Calculated properties

formula, space group, theory, cell volume per atom [Å3/atom], observed
Mn₂O₅Ti, Cc, r2SCAN+U, 10.5, -
NaP, P212121, DFT-r2SCAN, 21.2, volume = 21.60 Å³/atom (diffraction)
BRe₃Si₂W₃, P6̄2m, DFT-r2SCAN, 13.3, -
CaF₆Mn₂, C2/m, DFT-r2SCAN, 12.1, -
Ba₂HgSb₂, Ibam, DFT-PBE, 38.9, -
Hf₃S₄Se₂, C2/m, r2SCAN+rVV10, 23.5, -
CaGeN₂, I4̄2d, r2SCANh, 13.1, -
BaRbSe₄V, P2₁/m, DFT-PBE, 34.0, -